DFT results

Task: estimate the r²SCAN result for tetragonal Mo4Si3Tc (I4/mcm, #140) (spin-orbit: if heavy).
Answer: logarithmic mean energy of the phonons that couple in r2SCAN, with any correction for spin-orbit coupling 20.5 meV, London penetration depth without defects in r2SCAN, with any correction for spin-orbit coupling 71 nm, coherence length without defects in r2SCAN, with any correction for spin-orbit coupling 41 nm, spread of the superconducting gap over the Fermi surface in r2SCAN, with any correction for spin-orbit coupling 38 % and product of λ and the phonons' mean square energy in r2SCAN, with any correction for spin-orbit coupling 391 meV²

Q: What does Eliashberg theory (on r2SCAN's linear response, with PBEsol's spin-orbit correction) give for GeAsTe3 (P21/m)?
A: The Sommerfeld coefficient γ in r2SCAN, with any correction for spin-orbit coupling is 9.43 mJ/(mol K²), the superconducting temperature by anisotropic Eliashberg theory in r2SCAN, with any correction for spin-orbit coupling is 4.9 K, the electron-phonon coupling λ is 1.03, the superconducting temperature by isotropic Eliashberg theory in r2SCAN, with any correction for spin-orbit coupling is 4.6 K, the spread of the superconducting gap over the Fermi surface in r2SCAN, with any correction for spin-orbit coupling is 36 % and the London penetration depth without defects in r2SCAN, with any correction for spin-orbit coupling is 114 nm.

Task: estimate the r²SCAN result for ScAlO3 (Pnma).
Answer: magnetic moment 0.00 μB/atom

Q: What does r²SCAN give for monoclinic SSeY (100) (P2_1/c, #14)?
A: The ionization potential is 6.36 eV.

Q: What does HSE06 give for orthorhombic O6P2STi (Fdd2, #43)?
A: The calculated least direct gap is 3.38 eV.

Q: What does Boltzmann equation in PET-MAD, on a structure that the potential relaxed and DFT didn't give for rhombohedral ordered LiBr0.5Cl0.5 (R3m, #160) (temperature: 300)?
A: The mean width of the phonons, as a share of their frequency, at 300 K by the Boltzmann equation in a learned potential is 3.36 %.

Task: estimate the r2SCAN+rVV10 result for trigonal GeHISi (P3m1, #156).
Answer: formation energy -0.02 eV/atom

Q: What does r²SCAN give for monoclinic C5Nb5Zr (201) (C2/m, #12)?
A: The surface energy is 2.32 J/m2.

Task: estimate the r²SCAN result for Sc12C5S7 (P-31m).
Answer: bulk modulus 128 GPa

Q: What does r²SCAN give for tetragonal AsCuLaO (P4/nmm, #129)?
A: The calculated band gap is 0.00 eV.

Task: estimate the r²SCAN result for monoclinic Al4MgTe7 (100) (C2, #5).
Answer: surface energy 0.39 J/m2

Q: What does r2SCAN+DMFT at 600 K with no U on the anions give for tetragonal Ca2CuN2Ni (P4_2/mnm, #136) (double counting: following, bands: r2scan, kelvin: 600, wavelength: 5000)?
A: The paramagnet's gap in DMFT's optics is 0.0 eV, the reflectance at 5000 nm by DMFT is 76 %, the absorption coefficient at 5000 nm by DMFT is 27.2 per μm, the weight of the conductivity under 0.5 eV by DMFT, as a share of the bands' is 91 %, the solar absorptance of a flat surface by DMFT is 68 % and the daylight transmittance of a metal's 10 nm film by DMFT is 60 %.

Q: What does r²SCAN give for orthorhombic Hf2O6Ti (Pbcn, #60)?
A: The electronic permittivity by r2SCAN is 5.04.

Task: estimate the evGW0 from r2SCAN result for YZnO2F (R3m).
Answer: least direct gap by evGW0 6.50 eV

Q: What does r²SCAN give for orthorhombic HfO6Sn2 (010) (Pnnm, #58)?
A: The surface energy is 1.47 J/m2.

Q: What does r²SCAN give for monoclinic Mg3Na2Te4 (Pm, #6)?
A: The volume is 31.3 Å³/atom.

Task: estimate the r²SCAN result for orthorhombic CaIn2S4 (011) (Cccm, #66).
Answer: surface energy 0.22 J/m2

Task: estimate the r2SCAN+rVV10 result for monoclinic As2Se3 (P2_1/c, #14).
Answer: volume 26.1 Å³/atom
Measurements on it find a volume of 25.93 Å³/atom (diffraction).

Q: What does Boltzmann equation in r2SCAN+rVV10 give for ZnGaSnAs3 (P21)?
A: The share of the lattice thermal conductivity that is tunnelling between modes at 300 K by the Boltzmann equation in r2SCAN is 2.00 %, the ratio of the best direction's lattice thermal conductivity to the worst's at 300 K by the Boltzmann equation in r2SCAN is 1.09, the lattice thermal conductivity in its worst direction at 300 K by the Boltzmann equation in r2SCAN is 15.63 W/(m K), the mean width of the phonons, as a share of their frequency, at 300 K by the Boltzmann equation in r2SCAN is 0.90 % and the mean lattice thermal conductivity in r2SCAN with dispersion forces at 300 K is 16.5 W/(m K).

Q: What does r²SCAN give for Nb6Si5 (Ibam)?
A: The bulk modulus is 197 GPa.

Q: What does r²SCAN give for Sr2ZrNbO6 (P21/c)?
A: The volume is 13.5 Å³/atom.

Q: What does full matrix elements in PBEsol, on HSE06's bands give for 2H-AgGaO2 (carriers: holes)?
A: The hole mobility from full matrix elements is 15 cm²/(V s).

Q: What does r²SCAN give for tetragonal As10Co9Cs5Zn (I-4, #82)?
A: The magnetic moment is 0.00 μB/atom.

Q: What does r²SCAN give for tetragonal CV2 (210) (P4_2/mnm, #136)?
A: The surface energy is 3.02 J/m2.

Task: estimate the r²SCAN result for tetragonal Al3Fe9S16 (P-4m2, #115).
Answer: magnetic moment 0.00 μB/atom

Q: What does r²SCAN give for rhombohedral HfMgS3 (R-3, #148)?
A: The density is 4.77 g/cm³, the energy above competing phases is 33 meV/atom and the cohesive energy is 5.11 eV/atom.

Q: What does r²SCAN give for the (0001) surface of LiGa2 (P63/mmc)?
A: The surface energy is 0.52 J/m2.

Q: What does r²SCAN give for Ba3Ru2O10 (P-1)?
A: The largest atomic moment is 0.40 μB, the magnetisation is 0.00 T and the lead of parallel spins over the best other order is -33 meV per magnetic atom.

Task: estimate the HSE06 result for monoclinic Cu2HfMgO4 (P2/m, #10).
Answer: calculated band gap 3.40 eV

Q: What does r2SCAN+rVV10 give for trigonal AsGa2InLi2Si2 (P3m1, #156)?
A: The density is 4.26 g/cm³, the energy above competing phases is 79 meV/atom and the cohesive energy is 3.33 eV/atom.

Task: estimate the Boltzmann equation in PET-MAD, on a structure that the potential relaxed and DFT didn't, with Ag's mass set to 197 result for tetragonal Ag2SiTe4Zn (I-4, #82) (temperature: 300, mass of: Ag, mass: 197.0).
Answer: mean lattice thermal conductivity at 300 K by the Boltzmann equation in a learned potential, with one element's mass changed 1.15 W/(m K), lattice thermal conductivity in its best direction at 300 K by the Boltzmann equation in a learned potential, with one element's mass changed 1.16 W/(m K), lattice thermal conductivity in its worst direction at 300 K by the Boltzmann equation in a learned potential, with one element's mass changed 1.14 W/(m K), ratio of the best direction's lattice thermal conductivity to the worst's at 300 K by the Boltzmann equation in a learned potential, with one element's mass changed 1.02, mean lattice thermal conductivity with one isotope of each element at 300 K by the Boltzmann equation in a learned potential, with one element's mass changed 1.17 W/(m K) and mean width of the phonons, as a share of their frequency, at 300 K by the Boltzmann equation in a learned potential, with one element's mass changed 3.32 %

Task: estimate the phonons at Γ and the response to a field (r2SCAN) result for LiMoO2 (P-1) (temperature: 900, bands: hse06, carriers: electrons, doping: 19).
Answer: static permittivity, as AMSET was given it 19.9 and polar phonon's effective energy 62 meV